We ran PBE on NaCaLaI6 (P312) and found that its bulk elastic modulus is 16 GPa. When Mn2O7SiTe (No. 8) (-2.4% biaxial strain in the (001) plane) is calculated with WC, the magnetic moment is 0.7 Bohr magnetons per atom. We ran SevenNet-0 (machine-learned potential) on Fe2Mn (No. 69) (+4.5% shear strain between [001] and [100]) (remark: doubtful: it relaxed to a cell whose proportions differ from the given one's by over 8%) and found that its E_strain is 7.853 meV/atom and its shearing stress is 5.162 GPa. We ran LDA+SOC on a sheet of TiReS2Se2 and found that its N(E) within ~0.2 eV of EF is 0.351 states/eV per atom. When a 2D slab of Br4CoCr3S4 (+2.4% uniaxial strain along a shortest lattice vector, other dimensions held) is calculated with PBEsol, the calculated E_gap is 0.0 eV. We ran LDA on wurtzite InAs (P63mc) (+3% biaxial strain in the (0001) plane, other dimensions held) (remark: without LO-TO splitting) and found that its ω_max(Γ) is 196 cm⁻¹. As measured, InAs (P63mc) has a highest zone-centre phonon of 217.2 cm⁻¹ (nanostructure, 78 K, Raman scattering). When TiNbAlC (P-6m2) (+1.6% biaxial strain in the (0001) plane) is calculated with LDA, the N(E) within ~0.2 eV of EF is 0.360 states/eV per atom, the E_strain is 7.730 meV/atom and the average in-plane stress (tensile positive) is 5.445 GPa. We ran PBEsol on rutile-type zirconium dioxide (No. 136) and found that its a is 4.854 Å, its c is 3.243 Å, its density ρ is 5.356 g cm⁻³, its average nearest-neighbor distance is 2.098 Å and its closest interatomic contact involving zirconium is 2.098 Å. As measured, ZrO2 (phase not stated) has a density of 5.68 g/cm³ (powder, 298 K).